- cubic zirconium dioxide (Fm-3m, No. 225): SCAN formation energy -3.74 eV per atom; vs measured: ZrO2 (monoclinic, P21/c): formation enthalpy -1100 kJ/mol, or -3.8 eV/atom (298 K)
- palladosilicide (palladium silicide): vdW-DF-cx volume 14.0 Å³ per atom; vs measured: volume 13.94 Å³/atom (diffraction)